Computed values

At the PBEsol level, NaCl-type sodium bromide ((110) plane strained biaxially by -1.5%) shows an atomic volume of 25.6 Å³ per atom. Measurements on unstrained NaBr (Fm-3m) find a volume of 26.64 Å³/atom (diffraction).